First-principles data

Crystal  Symmetry  Case  Theory  Remark  Incompressibility [GPa]  experiment
O3SiZn  R32  -  MACE-MPA-0 (machine-learned potential)  -  205  O3SiZn (clinopyroxene P21/c): bulk modulus 68 GPa (high-pressure phase)
Mo5N8Ti3  Pmm2  -  PET-MAD-S 1.6 (machine-learned potential)  -  243  -
BrI2Rb3  P-3m1  -  PBE  -  10  -
CRuZr  P-62m  -  BLYP  -  219  -
GaIn2Se3  C2/m  -  PET-OMat-S+D3(BJ) (machine-learned potential)  -  26  -
Hf2ZrTi3N6  Cm  -  MACE-MPA-0 (machine-learned potential)  -  259  -
CGe7  Amm2  -  MACE-MPA-0 (machine-learned potential)  -  71  -
ordered Hg0.25Mg0.75S0.75Se0.25  P3m1  -  PET-OMat-S (machine-learned potential)  -  51  -
GeSi7  Pm  -  PET-OMat-S (machine-learned potential)  -  82  -
ordered HgS0.25Se0.5Te0.25  P3m1  at the lattice parameters of Cd4SSe2Te  PET-MAD-S 1.6 (machine-learned potential)  -  52  -
FeMnB2  Amm2  -  SevenNet-0 (machine-learned potential)  -  231  -
rock salt SeSn  -  -  PBE  -  50  SeSn (alpha-SeSn, GeS type, orthorhombic Pnma): bulk modulus 31.1 GPa (synchrotron powder XRD in DAC)
CoFe2Pd  P4/mmm  -  EAM (force field)  -  157  -
ordered Zr0.75Ti0.25N  Pm-3m  -  PET-OMat-S (machine-learned potential)  -  240  -
PbSiF6  R-3  -  SevenNet-0 (machine-learned potential)  -  14  -
Ge2Li7  Cmmm  at the lattice parameters of Li7Sn2  PBE  -  15  -
HgS4Se2Zn5  Cm  -  SevenNet-0+D3(BJ) (machine-learned potential)  -  67  -
1T-HfS2  -  -  PBE+D3(BJ)  -  40  bulk modulus 31.9 GPa
CrMnTi2  Fm-3m  -  MACE-MPA-0 (machine-learned potential)  -  147  -
rhombohedral BaO3Ti  -  -  MACE-MPA-0 (machine-learned potential)  -  103  bulk modulus 124 GPa (rhombohedral perovskite, 175 K, high-pressure neutron powder diffraction)
CoFe  Pm-3m  -  MACE-MPA-0 (machine-learned potential)  -  212  bulk modulus 188 GPa (300 K)
AlGaInP3  P3m1  -  PET-MAD-S 1.6 (machine-learned potential)  -  75  -
L12 Ni3Pd  Pm-3m  -  PBEsol  -  219  -
ordered Ta0.5Nb0.5Sb  Imm2  -  PBEsol  -  143  -
AgAlCu  P3m1  -  EAM (force field)  -  120  -
InLi3  Fm-3m  -  LDA  -  32  -
ordered Mg0.5Zn0.5SiO3  R3  -  r2SCAN  -  211  -
ordered Ta0.5Nb0.5N  P321  -  SevenNet-l3i5 (machine-learned potential)  -  270  -
ordered Cd0.5Zn0.5WO4  P2  -  MACE-MPA-0 (machine-learned potential)  -  117  -
Ca2MnO6Ti  P4/mmm  -  PET-OMat-S (machine-learned potential)  not the ground state  156  -
HfN2V  Pmmn  -  PBE  -  275  -
ordered Sc0.4In0.4Ga0.2N  R3m  -  MACE-MPA-0 (machine-learned potential)  -  174  -